First-principles data

With HSE06, we obtain for AgHg$_5$Cu (Imm2) (same cell size and shape as AgAu$_5$Cu) a theoretical VBM–CBM gap of 0.00 eV.

With PBEsol, we obtain for Cs$_2$Hg$_2$Br$_2$I$_3$Cl (Pm) (ε_[001] = +1.6%, uniaxial) an atomic volume of 43.8 A^3/atom.

With r2SCAN+D3(BJ), we obtain for C$_5$FeO$_5$ (C2/c) (pressure: 2 GPa) a lattice constant a of 11.10 Å, a cell length b of 6.398 Å, a lattice parameter c of 8.706 Å, a mass per unit volume of 2.223 g cm⁻³, a nearest-neighbor distance averaged over all atoms of 1.199 Å and a d$_{min}$(O–first shell) of 1.139 Å. In the lab, C5FeO5 (C2/c) shows a = 11.71, b = 6.8, c = 9.28 Å (X-ray diffraction, on the paper's own axes).

Calculations on Cs$_2$Ca$_2$H$_2$Cl$_3$F (Cmme) with SevenNet-0+D3(BJ) (machine-learned potential) yield a Voigt–Reuss–Hill shear modulus of 16.48 GPa, a Young's modulus E in the Hill approximation of 41.70 GPa, an ω$_{max}$(Γ) of the simulation cell of 1339 cm-1, an energy difference ΔE with respect to the Fmmm ordered configuration of 11.85 meV per atom, a VRH Poisson's ratio of 0.266 and a longitudinal sound speed in the polycrystalline material of 4.079 km s⁻¹.

Calculations on HfNi$_2$Ru$_4$Zn (Amm2) (under biaxial strain of -2.25% in the (001) plane, other dimensions fixed) with HSEsol yield a theoretical VBM–CBM gap of 0.00 eV.

Calculations on TaWSi$_4$ (P4/nmm) with r2SCAN yield a theoretical VBM–CBM gap of 0.00 eV.

With HSE12, we obtain for Rh$_4$Cu$_2$In$_2$BC (I4/mmm) an atomic volume of 13.3 A^3/atom.

With r2SCAN+rVV10, we obtain for Ge2BiSc3Te8 (Pm) (+1.5% uniaxial strain along [010], other dimensions held) a strain-induced change in total energy of 1.339 meV per atom and a uniaxial tensile stress (negative in compression) of 1.039 GPa.

Calculations on Ba$_2$PdNiSb$_2$ (P$\bar{6}$m2) ((0001) in-plane biaxial strain of -1.2%) with PBEsol yield a net magnetization of 0.00 μB per atom.

With rVV10, we obtain for MnCoSe$_2$ (P$\bar{4}$m2) (remark: doubtful) an E$_f$ of -0.27 eV atom⁻¹.

With HSE06+D3(BJ), we obtain for monoclinic P2TeSeS (C2/m) a theoretical E$_g$ (direct) of 1.087 eV.

With r2SCAN, we obtain for Ti2VMo2 (R-3m) (at 6 GPa) a theoretical VBM–CBM gap of 0.00 eV.

Calculations on zinc-blende FeN (F-43m) with r2SCAN yield an atomic volume of 9.3 A^3/atom. In the lab, FeN (F-43m) shows a volume of 9.99 Å³/atom (diffraction).

Calculations on Ba$_5$AuZn$_4$ (P4/mmm) (ε_[100] = -1.5%, uniaxial) with PBEsol yield a theoretical VBM–CBM gap of 0.00 eV.

Calculations on Y$_2$NiO$_4$ (Cmce) with PBE+U yield an atomic volume of 12.4 A^3/atom.

With HISS, we obtain for GdY3Al4O12 (Pm) (on the lattice of GdY3Sc4O12) a direction-averaged hole mass m$_h$ (harmonic mean) of 1.074 m_e and a largest atomic spin magnetic moment of 6.953 Bohr magnetons.

With r2SCAN, we obtain for LiRuC$_2$O$_6$ (R$\bar{3}$) an E$_f$ of -1.50 eV atom⁻¹.

With PBEsol, we obtain for LiAgBa$_2$Te$_2$F$_2$ (P$\bar{4}$m2) (same cell size and shape as LiAgPb$_2$Te$_2$F$_2$) an elastic constant C$_{33}$ of 73.70 GPa, an elastic constant C$_{44}$ of 38.10 GPa, a VRH Poisson's ratio of 0.323, a longitudinal sound speed in the polycrystalline material of 4.066 km s⁻¹, a shear sound speed (polycrystalline) of 2.078 km s⁻¹ and a Debye temperature from elastic constants of 249.0 K.

With HLE16, we obtain for Ba$_3$NiO$_4$ (R$\bar{3}$c) a net magnetization of 0.25 μB per atom.

Calculations on ZrPtSb (Pnma) with LDA (remark: doubtful: it includes the strain energy of another functional's geometry) yield an E$_f$ of -0.74 eV atom⁻¹.

With HSE06, we obtain for PuB12 (Fm-3m) a net magnetization of 0.36 μB per atom.

With HSE06, we obtain for SrIr$_2$P$_2$ (I4/mmm) (ε_[110] = +1.5%, uniaxial) a N(E) within ~0.2 eV of E$_F$ of 0.327 states/eV per atom, a strain-induced change in total energy of 3.900 meV per atom and a uniaxial tensile stress (negative in compression) of 4.442 GPa.

With HSE06, we obtain for BaAg2Si (P63/mmc) a theoretical VBM–CBM gap of 0.00 eV.

With r2SCAN, we obtain for Au$_6$Ga (R$\bar{3}$) (pressure: 5 GPa) a N(E) within ~0.2 eV of E$_F$ of 0.307 states/eV per atom.

With HSE06, we obtain for orthorhombic ordered Sr0.5Ca0.5Y2O4 (Amm2) a theoretical VBM–CBM gap of 4.65 eV.

With HSE12, we obtain for IrNi$_6$Au (P4/mmm) a N(E) within ~0.2 eV of E$_F$ of 0.278 states/eV per atom, a spin polarisation near the Fermi level of -34.86 % and a largest atomic spin magnetic moment of 1.097 Bohr magnetons.

With r2SCAN, we obtain for Si3C2Sn (P3m1) (at 8 GPa) an atomic volume of 14.4 A^3/atom.

With PBEsol, we obtain for CrOs$_3$Al$_2$ (Cmmm) a N(E) within ~0.2 eV of E$_F$ of 0.804 states/eV per atom, a spin polarisation near the Fermi level of 40.82 %, a largest atomic spin magnetic moment of 0.847 Bohr magnetons, an E$_{MAE}$ (easy axis > 0) of 0.007 meV per atom, a uniaxial magnetocrystalline anisotropy constant K$_u$ (positive for easy axis) of 0.087 MJ/m³ and an orbital magnetic moment of the most magnetic element of 0.035 Bohr magnetons.

With r2SCAN, we obtain for LiAgC$_2$N$_2$ (R$\bar{3}$m) a direction-averaged hole mass m$_h$ (harmonic mean) of 1.950 m_e and a median optical excitation energy of 7.264 eV.

Calculations on Zr$_2$TiPd$_2$Ni$_2$As$_4$ (Pm) ((001) in-plane biaxial strain of +3%) with PBEsol yield an atomic volume of 16.8 A^3/atom.

Calculations on lithium gallium nitride (Ia$\bar{3}$) ((110) in-plane biaxial strain of -1%) with r2SCAN+D3(BJ) yield a theoretical VBM–CBM gap of 3.12 eV. Experimentally, unstrained Li3GaN2 (Ia-3) has an optical gap of 4.15 eV (optical absorbance).

With LDA, we obtain for ZrOs2Sn (Fm-3m) (remark: doubtful: the gap is so narrow that the bands may be inverted) a conduction-band effective mass of 0.52 m_e.